First-principles data

When S5SnTeV2 (P3m1) is calculated with r2SCAN+D3(BJ), the magnetic moment is 0.22 Bohr magnetons per atom.
We ran AM05 on β1-trinickel silicide (+2% biaxial strain in the (110) plane) and found that its density of states N(E) averaged over approximately EF ± 0.2 eV is 0.575 states/eV per atom, its Fermi velocity averaged over the Fermi surface is 1.474 10⁵ m/s, its E(ε) − E(0) is 12.15 meV per atom and its mean in-plane normal stress in the tension-positive convention is 9.242 GPa.
We ran MGGAC on AlN (F-43m) (+4.5% shear strain between [110] and [001]) (remark: doubtful) and found that its electron band mass is 0.38 m₀.
When As2BaZn2 (P-3m1) (+2% biaxial strain in the (0001) plane) is calculated with DFT-PBEsol, the atomic volume is 24.1 Å³ per atom. As measured, unstrained As2BaZn2 (Pnma) has a volume of 23.19 Å³/atom (diffraction).